Calculated properties

According to r2SCAN+SOC, Tl$_{3}$Ca$_{2}$SbO$_{6}$ (C2/m) has a bandgap (r2SCAN, SOC included) of 1.24 eV.
According to r2SCAN+SOC, Ag$_{2}$Mo$_{3}$Te$_{3}$O$_{16}$ (C2) has a bandgap (r2SCAN, SOC included) of 2.12 eV. Experiment gives it a band gap of 2.85 eV.